PtGeAs (space group Pbca)
functional: r2SCAN+rVV10
calculated electronic band gap: 0.14 eV

ReAlSi (space group I4₁/amd)
functional: r2SCAN
enthalpy of formation: -0.47 eV/atom

PbSn₂S₆ (space group P3̄1m)
functional: r2SCAN+rVV10
density ρ: 4.99 g/cm^3
E_compound − E_competing phases: 133 meV per atom
atomisation energy per atom: 3.54 eV/atom

PtPbBi(331) surface (space group F4̄3m)
functional: r2SCAN+rVV10
specific surface energy: 0.65 J/m2

PbOF (space group P-4m2)
functional: r2SCAN
net magnetic moment μ: 0.00 Bohr magnetons per atom

Li₂Cd₃Cl₈ (space group R3̄m)
functional: r2SCAN+rVV10
enthalpy of formation: -1.60 eV/atom

CuGaO₂ grown at 600 °C (anion share 0.67, Cu share 1) with Mg at a doping level of 10^19.65 cm⁻³
functional: HSE06 with PBEsol spin-orbit and vibrational shifts
acceptor binding energy: 0.452 eV

BaAlGeH (space group P3m1)
functional: r2SCAN+rVV10
V/N: 21.2 A^3/atom
experiment: volume = 21.32 Å³/atom (300 K, diffraction)

TlMgIO₆ (space group P312)
functional: r2SCAN
V/N: 12.1 A^3/atom

ATS-structured BPO₄ at a temperature of 345 K and a pressure of 8 bar
functional: PBE-D3(BJ)
relative energy (quartz form = 0): 2.84 kJ/mol per T

Mn₃ZnAl₄ (space group P4/nmm)
functional: r2SCAN
enthalpy of formation: -0.23 eV/atom

YGaCl (space group P3̄m1)
functional: vdW-DF3-opt2
density ρ: 4.50 g/cm^3
E_compound − E_competing phases: 2 meV per atom
density of states at the Fermi level: 0.19 per eV per atom

BiWO₄Cl (space group P4/nmm)
functional: HSE06+D3
calculated minimum direct energy gap: 3.18 eV
density ρ: 7.46 g/cm^3
E_compound − E_competing phases: 78 meV per atom

CuI with 10^18.3 lithium dopant atoms per cubic centimetre, synthesized at 225 °C with the anion share set to 0.7
functional: VASP (PBEsol with hybrid band edges)
log₁₀(p/cm⁻³): 18.65
log10(compensating charge concentration [cm^-3]): 16.85

Rh₃Be₂ (space group P4/mmm), without spin polarization
functional: r2SCAN
V/N: 11.2 A^3/atom

KZr₂S₂ (space group R3̄m), without spin polarization
functional: r2SCAN
V/N: 23.1 A^3/atom